Simulation summary

HfNi₆Ti (Cmmm)
functional: vdW-DF
volume: 12.9 Å³ per atom

MgTa₂Ti (P4/mmm)
functional: LAK
energy of formation: 0.17 eV per atom

SZn (R3m)
functional: PET-OMAD-S (machine-learned potential)
volume: 19.2 Å³ per atom
measured: SZn (16-layer polytype, P63mc): volume = 19.78 Å³/atom (diffraction)

VZn₇ (Fm3̄m)
functional: rSCAN
calculated band gap: 0.00 eV

CuNi₂Ta₄ (Cmmm)
functional: hybrid DFT (HSE06)
longitudinal speed of sound in a polycrystal: 4.978 km/s
transverse speed of sound in a polycrystal: 2.754 km/s
elastic Debye temperature: 372.1 K

Hf₂S (P6₃/mmc), ε_biax = +1.5% in the (0001) plane
functional: GW (G₀W₀@PBEsol)
density of states within about 0.2 eV of the Fermi level: 0.345 states/eV per atom

Mg₂SeTe (P3m1), under +4.5% shear between [0001] and [11̄00]
functional: PET-MAD-S 1.6 (machine-learned potential)
mean lattice thermal conductivity at 300 K: 11.17 W/(m K)
lattice thermal conductivity across the c axis at 300 K: 11.75 W/(m K)
lattice thermal conductivity along the c axis at 300 K: 10.01 W/(m K)
mean lattice thermal conductivity at 300 K with a single isotope of each element: 11.83 W/(m K)

Rh2In3 (P-3m1), at 16 GPa
functional: PBEsol+DMFT
largest lasting moment of a d shell in the paramagnet: 0.043 μB
largest instantaneous moment of a d shell: 1.107 μB
mass enhancement of the quasiparticles: 1.064

AlFe₂Mn₄Pb (I4/mmm)
functional: DFT (r2SCAN)
remark: doubtful
bulk modulus: 86 GPa

BeCd3S2Te2 (Fmm2)
functional: DFT-PBEsol
volume: 25.8 Å³ per atom

TaNbSi2As2 (P4mm)
functional: DFT (r2SCAN)
resistivity at 300 K: 48.3 μΩ cm

HfSeTe (P3m1), ε_biax = +3% in the (0001) plane
functional: optB88-vdW
remark: without LO-TO splitting
top optical phonon: 176 cm⁻¹